At the PET-OMAD-S (machine-learned potential) level, trigonal Ta2Mo intermetallic [P-3m1] (remark: without LO-TO splitting) shows a top zone-centre optical mode of 194 cm⁻¹.

According to GFN1-xTB (tight binding), TaRu3O8 [Cmmm] (remark: doubtful: it relaxed to a cell whose proportions differ from the given one's by over 8%; without LO-TO splitting) has a top zone-centre optical mode of 617 cm⁻¹.

At the MACE-MPA-0 (machine-learned potential) level, a 2D sheet of ZrSe2 (zirconium selenide) (remark: without LO-TO splitting) shows a top zone-centre optical mode of 236 cm⁻¹.

At the DFT (PBE) level, orthorhombic Al2SbAs [Pmn2_1] (remark: without LO-TO splitting) shows a top zone-centre optical mode of 353 cm⁻¹.

According to DFT (PBEsol), CsCl-type TlI (remark: without LO-TO splitting) has a top zone-centre optical mode of 33 cm⁻¹. Measurements on it find a zone-centre TO phonon of 53 cm⁻¹ (CsCl type, infrared absorption).

According to PET-OMat-S (machine-learned potential), trigonal Cs2AuScCl6 (cesium gold scandium chloride) [P-3m1] (remark: without LO-TO splitting) has a top zone-centre optical mode of 266 cm⁻¹.

According to PET-OMAD-S+D3(BJ) (machine-learned potential), tetragonal Sc3AlN4 (scandium aluminum nitride) [P4/mmm] (-1.2% [110] uniaxial strain) (remark: without LO-TO splitting) has a top zone-centre optical mode of 770 cm⁻¹.

According to DFT (PBEsol), chalcopyrite CuGaSe2 [I-42d] (at 2 GPa) (remark: without LO-TO splitting) has a top zone-centre optical mode of 260 cm⁻¹. Measurements on CuGaSe2 (chalcopyrite, I-42d) at ambient pressure find a highest zone-centre phonon of 273 cm⁻¹ (single crystal, E mode, Raman).

At the PET-MAD-S 1.6 (machine-learned potential) level, rhombohedral H2HfTeO6 [R-3] (remark: without LO-TO splitting) shows a top zone-centre optical mode of 1378 cm⁻¹.

According to DFT-LDA, hexagonal ZnSiN2 [P-6m2] (remark: without LO-TO splitting) has a top zone-centre optical mode of 743 cm⁻¹.

At the PET-OMAD-S (machine-learned potential) level, InAlSb2 [P3m1] (+2% uniaxial strain along [11-20], other dimensions held) (remark: without LO-TO splitting) shows a top zone-centre optical mode of 293 cm⁻¹.

According to r2SCAN+D3(BJ)-ATM, carobbiite (KF) (+2% [001] uniaxial strain) (remark: without LO-TO splitting) has a top zone-centre optical mode of 206 cm⁻¹. Measurements on unstrained KF (Fm-3m) find a highest zone-centre phonon of 185.8 cm⁻¹.

According to SevenNet-0 (machine-learned potential), a sheet of PtSe (remark: without LO-TO splitting) has a top zone-centre optical mode of 208 cm⁻¹.

At the SevenNet-l3i5 (machine-learned potential) level, rhombohedral InAlAsSb [R3m] (remark: without LO-TO splitting) shows a top zone-centre optical mode of 328 cm⁻¹.

At the MACE-MPA-0+D3(BJ) (machine-learned potential) level, trigonal Se [P3_121] (remark: doubtful: it relaxed to a cell whose proportions differ from the given one's by over 8%; without LO-TO splitting) shows a top zone-centre optical mode of 205 cm⁻¹. Measurements on Se (P3121) find a highest zone-centre phonon of 237 cm⁻¹ (trigonal selenium, single crystal, A1, Raman).

At the MACE-MPA-0 (machine-learned potential) level, CSiO4 [C2221] (remark: without LO-TO splitting) shows a top zone-centre optical mode of 1184 cm⁻¹.